Calculated properties

Q: What does DFT-r2SCAN give for CuVBr4 (P-42c)?
A: The volume is 32.2 Å³/atom.

Task: estimate the r²SCAN+U result for monoclinic LiFe4PdO8 (C2/m).
Answer: formation energy -1.55 eV/atom

Task: estimate the DFT-HSE06 result for monoclinic Na2Ga3H11 (Pm).
Answer: calculated least direct gap 5.91 eV

As measured, LuTe (Fm-3m) has a volume of 26.48 Å³/atom (diffraction).
Task: estimate the DFT-PBE result for rock salt lutetium monotelluride (Fm-3m).
Answer: volume 27.6 Å³/atom